Calculated properties

1. In3B2PAs4 (space group Imm2), (100) surface, 3.8 Å film: r²SCAN calculated lowest direct bandgap 0.424 eV
2. monoclinic S3 Se1 Sn1 Zr1 (space group Cm), 2D sheet, 2 layers: HSE06+D3 calculated lowest direct bandgap 1.570 eV
3. Na4UO5 (space group I4/m): r2SCAN+D3(BJ) calculated lowest direct bandgap 2.556 eV
4. orthorhombic S3 Sn1 Zr1 (space group Pnma), (010) surface, 5.5 Å film: r²SCAN calculated lowest direct bandgap 1.878 eV; vs measured: bulk S3 Sn1 Zr1 (Pnma): band gap = 1.21 eV (powder, optical measurement)